Simulation summary

AlBaGeH (P3m1) | TASK | calculated band gap: 1.4 eV
Ti2PtS6 (C2/m), at 6 GPa | HISS | calculated band gap: 0.8 eV
ordered Ge3Sn0.5Si1.5C3 (Pm), -1% biaxial strain in the (001) plane | HSE06 hybrid DFT | calculated band gap: 0.9 eV
L21 SnFe2Ti | SCAN | calculated band gap: 0.5 eV
Hf2AgCu3S4Se2 (P1) | DFT-LDA | calculated band gap: 0.8 eV
Zn2Co2Ce3 (C2/m) | r2SCAN meta-GGA | calculated band gap: 0.0 eV
Ga3Mg (Pm-3m) | HSE06 hybrid DFT | calculated band gap: 0.0 eV
PtSnS3Te (P3m1), +0.8% uniaxial strain along [11-20] | r2SCAN+rVV10 | calculated band gap: 0.0 eV
Sr2PtNiO6 (R-3) | PBEsol+SOC (remark: doubtful: the gap is so narrow that the bands may be crossed or inverted) | calculated band gap: 0.1 eV
Ca4AgO5 (I4/m) | HSE06 hybrid DFT | calculated band gap: 0.0 eV
BaGeAs2O8 (C2/m), -1.6% biaxial strain in the (001) plane | HSE06 hybrid DFT | calculated band gap: 5.1 eV
FeS6F2 (P-1), spins alternating (001) planes | r2SCAN+rVV10 | calculated band gap: 1.3 eV
CsGeO6Cl (P312) | DFT (PBEsol) | calculated band gap: 1.8 eV
ordered ZrIn0.5Al0.25Ga0.25 (Cmmm), +1% biaxial strain in the (001) plane | DFT (PBEsol) | calculated band gap: 0.0 eV
ZnCu3Ni4 (I4/mmm), -2.4% biaxial strain in the (100) plane, other dimensions held | WC | calculated band gap: 0.0 eV
Ga2Mg5Ba (Immm) | rMS-RPBEl | calculated band gap: 0.0 eV
YSc2Pd3 (P4/mmm), at 10 GPa | HSE06 hybrid DFT | calculated band gap: 0.0 eV
Sn2Si4C3Ge3 (Pmm2), +1% biaxial strain in the (010) plane | HSE06 hybrid DFT | calculated band gap: 0.4 eV
NiCuSn (Imma), at 4.5 GPa | HSE06 hybrid DFT | calculated band gap: 0.0 eV
fergusonite LaNbO4 (C2/c) | HISS | calculated band gap: 6.1 eV; vs observed: optical gap 4.35 eV (from a fit that allows for excitons, at an unstated temperature, by diffuse reflectance, on a powder)
Ag2ScO4 (I4_1/a), -1.5% uniaxial strain along [001] | DFT (PBEsol) | calculated band gap: 0.0 eV
Ag2CdSiTe4 (I-42m) | optPBE-vdW | calculated band gap: 0.2 eV
CaPb2Br6 (R-3m) | r2SCAN meta-GGA | calculated band gap: 3.1 eV
Sc4BiTe3 (Pmmm) | HSE06 hybrid DFT | calculated band gap: 0.0 eV